First-principles data

In experiments on YSb (Fm-3m), the bulk modulus is 66 GPa (NaCl type).
Task: estimate the MS2 result for rock-salt yttrium monoantimonide in Fm-3m.
Answer: bulk modulus 62 GPa

Q: What does vdW-DF-cx give for monoclinic B4C (tetraboron carbide) in Cm?
A: The lattice constant a is 8.781 Å, the lattice constant b is 5.606 Å, the lattice constant c is 5.052 Å and the cell angle β is 118.76 degrees.

Task: estimate the B3LYP result for NaB15 in Imma.
Answer: theoretical band gap 1.15 eV

Task: estimate the G0W0@r²SCAN, plus r²SCAN's shift by spin-orbit coupling result for orthorhombic Ag2CrO4 (disilver chromate) in Pnma (on the r2SCAN structure).
Answer: theoretical least direct gap 2.35 eV

Experiment gives La2Hf2O7 (Fd-3m) a highest zone-centre phonon of 755 cm⁻¹ (pyrochlore, powder, highest Raman-active mode, F2g, Raman spectroscopy).
Q: What does PBEsol, harmonic, on the crystal relaxed again in that give for pyrochlore La2Hf2O7 in Fd-3m (remark: without LO-TO splitting)?
A: The highest zone-center phonon frequency is 747 cm-1.

In experiments on Ru3Ba4O10 (Cmce), the ordered moment is 1 μB (for Ru, roughly, the largest, on the Ru at the trimers' ends).
Task: estimate the BEEF-vdW result for orthorhombic Ru3Ba4O10 in Cmce.
Answer: spin moment of Ru 0.94 μB

Experimentally, Li4GeS4 (Pnma) has a volume of 18.59 Å³/atom (diffraction).
Task: estimate the B3LYP result for thio-LISICON Li4GeS4.
Answer: volume 19.3 Å³/atom

Experiment gives TaPbSe2 (P-6m2) a Debye temperature of 145 K (single crystal, calorimetric, low-temperature heat capacity).
Task: estimate the HSE06 result for hexagonal TaPbSe2 in P-6m2.
Answer: Debye temperature 189 K

When Co (P63/mmc) is measured, the ordered moment is 1.71 μB (powder, for Co).
Q: What does r2SCAN give for α-cobalt metal in P63/mmc?
A: The spin moment of Co is 1.88 μB.

Q: What does HSEsol give for tetragonal Pd2EuSi2 in I4/mmm (remark: the same as without the splitting, since it is a metal in HSEsol)?
A: The highest phonon at Γ with LO-TO splitting is 353 cm⁻¹.

Task: estimate the PBE0 result for wolframite-type magnesium wolframate.
Answer: elastic constant C33 298 GPa, elastic constant C44 75.7 GPa and elastic constant C66 39.8 GPa

When InPS4 (I-4) is measured, a = 5.6, c = 9.02 Å (structure determination).
Q: What does B3LYP give for InPS4 in I-4?
A: The lattice constant a is 5.943 Å and the lattice constant c is 9.294 Å.

Task: estimate the B3LYP result for ReO3-type scandium(III) fluoride.
Answer: theoretical least direct gap 9.30 eV

Task: estimate the LDA result for Ti4Ni2O in Fd-3m.
Answer: net magnetic moment 0.00 μB/atom

Q: What does RPBE give for hexagonal AgGdGe in P-62m?
A: The longitudinal speed of sound is 3.91 km/s, the transverse speed of sound is 2.28 km/s and the Debye temperature is 267 K.

As measured, Fe4N (Pm-3m) has a saturation moment per atom of 1.77 μB.
Q: What does optB86b-vdW give for antiperovskite tetrairon mononitride?
A: The net magnetic moment is 1.94 μB/atom.

Q: What does PET-OMAD, harmonic, on a structure that the potential relaxed and DFT didn't give for chalcopyrite ZnSnP2 in I-42d (remark: without LO-TO splitting)?
A: The highest zone-center phonon frequency is 346 cm-1.

Task: estimate the r²SCAN+D3 result for trigonal Cd2SrSb2 in P-3m1.
Answer: formation energy -0.65 eV/atom

In the lab, BaY2CuO5 (Pnma) shows a volume of 13.64 Å³/atom (293 K, diffraction).
Q: What does PBE+D3 give for Y-211 (Y-211)?
A: The volume is 13.7 Å³/atom.

Q: What does RPBE give for orthorhombic ZnEu2BaO5 in Pnma?
A: The net magnetic moment is 1.33 μB/atom.

Q: What does RPA give for Rh2TiSn in I4/mmm (on the r2SCAN structure) (remark: from hcp Ti and white Sn)?
A: The formation energy is -0.81 eV/atom.

In the lab, Re2Cd2O7 (Fd-3m) shows a band gap of 0 eV (pyrochlore, a metal, no gap).
Task: estimate the r²SCAN0 result for cubic pyrochlore Re2Cd2O7.
Answer: theoretical band gap 0.00 eV

In experiments on InBr3 (C2/m), a = 6.646, b = 11.641, c = 6.633 Å (diffraction, on the paper's own axes).
Q: What does B3LYP give for monoclinic InBr3 (indium tribromide) in C2/m (remark: it relaxed far from the starting structure)?
A: The lattice constant a is 7.005 Å, the lattice constant b is 12.132 Å, the lattice constant c is 10.850 Å and the cell angle β is 101.08 degrees.

Measurements on CdEr2S4 (Fd-3m) find an optical gap of 1.8 eV (spinel, approximate, optical absorption).
Q: What does HSEsol give for cubic CdEr2S4 in Fd-3m (remark: 4f levels left out)?
A: The theoretical least direct gap is 1.96 eV.